Computed values

compound & symmetry & system & functional & remark & result & experiment \\
\hline
cubic perovskite CaMoO$_{3}$ & Pm-3m, #221 & 2 GPa & PBE & - & calculated band gap 0.00 eV & - \\
ordered Si$_{0.5}$Ge$_{0.5}$ & P6$_{3}$/mmc, #194 & - & PBEsol & - & formation energy 0.28 eV/atom & - \\
ordered In$_{0.25}$Ga$_{0.75}$Se$_{0.75}$S$_{0.25}$ & P3m1, #156 & +2% equibiaxial strain in (0001), other strain components zero & rev-vdW-DF2 & - & energy relative to the unstrained cell 5.940 meV/atom; mean in-plane stress, positive in tension 1.927 GPa & - \\
CoNi$_{3}$Al$_{4}$ & Im-3m, #229 & +0.5% (001) biaxial strain & MEAM (force field) & - & volume 11.9 Å³/atom & - \\
ordered Sn$_{0.5}$Ge$_{0.5}$N & Ima2, #46 & +0.5% (001) biaxial strain & PBE+D3 & doubtful: the differences between the cells may be largely numerical noise or rounding & electron effective mass 0.27 m_e & - \\
ordered Ga$_{1.5}$Al$_{0.5}$BN$_{3}$ & P-6m2, #187 & - & PBE+D3(BJ) & - & calculated band gap 1.51 eV & - \\
CaCrO$_{4}$ & I4$_{1}$/amd, #141 & +1.5% (001) biaxial strain & mBJ & - & electron effective mass 2.42 m_e & - \\
4H-SiC & P6$_{3}$mc, #186 & - & HSE06 & - & calculated band gap 3.17 eV & band gap 3.25 eV (4H, indirect) \\
InGaAlSb$_{3}$ & Imm2, #44 & - & LAK & doubtful: it includes the strain energy of another functional's geometry & energy relative to the Cm (form 1) structure 0.220 meV/atom & - \\
Zn$_{2}$Al$_{2}$O$_{5}$ & P6$_{3}$/mmc, #194 & 4 GPa & rigid-ion Morse (force field) & - & volume 9.9 Å³/atom & - \\
HfMoCN & P3m1, #156 & - & SCAN & - & density of states within about 0.2 eV of the Fermi level 0.617 states/eV per atom; mean Fermi velocity 3.526 10⁵ m/s & - \\
ordered In$_{0.5}$Ga$_{0.5}$P & P3m1, #156 & under uniaxial strain of +2% in the [0001] direction, other dimensions fixed & GW (G0W0 from PBE) & - & calculated band gap 1.17 eV & In0.5Ga0.5P (phase not stated): band gap 1.83 eV (p-type layer in tandem cell) \\
AgNiAsCl & R3m, #160 & 20 GPa & PBEsol & - & change in volume -17.09 % & - \\
AgBiS$_{2}$ & R-3m, #166 & uniaxial [11-20] strain of +1.2% & CHGNet 0.3.0+D3(BJ) (machine-learned potential) & - & volume 21.3 Å³/atom & unstrained AgBiS2 (P-3m1): volume 22.79 Å³/atom (diffraction) \\
CuGaSSe & Cc, #9 & - & PBEsol & - & shortest distance from S to its first shell of neighbours 2.252 Å; longest distance from S to its first shell of neighbours 2.312 Å & - \\
CoAgAl$_{2}$ & P4/mmm, #123 & spin polarisation off & PBEsol & - & lattice constant a 2.848 Å; lattice constant c 6.728 Å; density 6.716 g/cm³; mean distance to the nearest neighbour 2.544 Å & - \\